Calculated properties

We ran vdW-DF-cx on the lead bismuth oxide Pb4Bi2O (I4/mmm) (remark: without LO-TO splitting) and found that its top zone-centre optical mode is 187 cm-1. We ran DFT-PBEsol on Ba2GaNbO6 (Fm-3m) (-3% biaxial strain in the (111) plane) (remark: without LO-TO splitting) and found that its top zone-centre optical mode is 814 cm-1. When Ti4PtZn intermetallic (Cmmm) (on the lattice of Hf4PtZn) is calculated with DFT (r2SCAN) (remark: without LO-TO splitting), the top zone-centre optical mode is 215 cm-1. We ran rVV10 on Pt2TaSSe5 (P3m1) (+1.6% biaxial strain in the (0001) plane, other dimensions held) (remark: without LO-TO splitting) and found that its top zone-centre optical mode is 294 cm-1. When the barium sodium nitride BaNaN (I4mm) is calculated with SevenNet-l3i5 (machine-learned potential) (remark: without LO-TO splitting), the top zone-centre optical mode is 374 cm-1. We ran optB88-vdW on tetradymite-type Sb2SeTe2 (+6.75% shear strain between [1-100] and [0001]) (remark: without LO-TO splitting) and found that its top zone-centre optical mode is 174 cm-1. Measurements on unstrained Sb2SeTe2 (rhombohedral tetradymite-type, R-3m) find a highest zone-centre phonon of 168 cm⁻¹ (300 K, polarised micro-Raman). We ran DFT (r2SCAN) on Sc4La4SeS (C2/m) (on the lattice of La4Al4SeS) (remark: without LO-TO splitting) and found that its top zone-centre optical mode is 343 cm-1. We ran DFT (r2SCAN) on Tl2La2SSe3 (P3m1) (on the lattice of Y2Tl2SSe3) (remark: without LO-TO splitting) and found that its top zone-centre optical mode is 262 cm-1. We ran PET-OMat-S (machine-learned potential) on Zr2TiAu intermetallic (P4/mmm) (+0.8% biaxial strain in the (100) plane) (remark: without LO-TO splitting) and found that its top zone-centre optical mode is 237 cm-1. We ran DFT-PBEsol on zircon-type CrCaO4 (remark: without LO-TO splitting) and found that its top zone-centre optical mode is 942 cm-1. We ran DFT-PBEsol on Au3Ag4 intermetallic (Immm) (+2.4% uniaxial strain along [010]) (remark: without LO-TO splitting) and found that its top zone-centre optical mode is 158 cm-1. When Hf6Nb2WIn3 intermetallic (Cmmm) is calculated with DFT-PBEsol (remark: without LO-TO splitting), the top zone-centre optical mode is 195 cm-1.